Simulation summary

| Formula | Symmetry | System | Functional | Remark | Result | lab value |
|---|---|---|---|---|---|---|
| InAl4PSb4 | I-4 | - | PBEsol+SOC | - | computed Eg (direct) 1.074 eV | - |
| BeO | P42/mnm | +3% biaxial strain in the (100) plane, other dimensions held | DFT-PBEsol | - | computed Eg (direct) 6.514 eV | unstrained BeO (P63mc): band gap 10.6 eV |
| chalcopyrite cadmium germanium arsenide | - | under 2 GPa | SCAN+rVV10 | doubtful: the gap is so narrow that the bands may be crossed or inverted | computed Eg (direct) 0.114 eV | CdGeAs2 (I-42d) at ambient pressure: band gap 0.53 eV |
| In1 Si1 Te3 | P-31m | [11-20]–[1-100] shear strain: +4.5% | HSE03 | - | computed Eg (direct) 1.024 eV; median energy of optical transitions 3.812 eV | - |
| C7H10N2O2 | P-1 | at 4 GPa | rVV10 | doubtful: the cell isn't fully relaxed | computed Eg (direct) 3.981 eV | - |
| As2 B1 Ga2 P1 | Imm2 | under biaxial strain of +2% in the (001) plane | evGW0@r2SCAN | - | computed Eg (direct) 1.376 eV | - |
| F8 Hf1 In2 | C2/m | - | evGW0@r2SCAN | - | computed Eg (direct) 6.680 eV | - |
| rubidium lead triiodide (RbPbI3) | R-3c | - | DD-RSH-CAM | - | computed Eg (direct) 2.885 eV | - |
| SnS | P21/m | - | WC | - | computed Eg (direct) 0.801 eV | SnS (α, orthorhombic): smallest direct gap 1.3 eV |
| scandium niobate (ScNbO4) | P-4m2 | - | B1WC | - | computed Eg (direct) 3.451 eV | ScNbO4 (monoclinic wolframite-type, P2/c): band gap 4.8 eV (powder, UV-vis diffuse reflectance) |
| Al4 As4 Te1 Zn1 | R3m | in the ZnAl4As4Se lattice | DFT-HSE06 | - | computed Eg (direct) 2.341 eV; isotropic shear modulus μ (Hill approximation) 39.65 GPa; isotropic Young's modulus in the Voigt–Reuss–Hill (VRH) scheme 102.6 GPa; C11 144.5 GPa; C12 56.15 GPa; C13 48.22 GPa | - |
| K2CeF6 | P-62m | - | DFT-HSE06 | - | computed Eg (direct) 4.465 eV | - |
| Bi1 F1 S1 | P4/nmm | - | DFT (LDA) | - | computed Eg (direct) 1.600 eV | - |
| Ge3 O8 Sn5 | I4mm | - | DFT-HSE06 | - | computed Eg (direct) 1.121 eV; median energy of optical transitions 5.235 eV | - |
| In6 O12 W1 | R-3 | under biaxial strain of +1.5% in the (11-20) plane, other dimensions fixed | CAM-B3LYP | - | computed Eg (direct) 6.611 eV | - |
| thallium oxychloride (TlOCl) | Pmmn | - | DFT (LDA) | - | computed Eg (direct) 0.861 eV | - |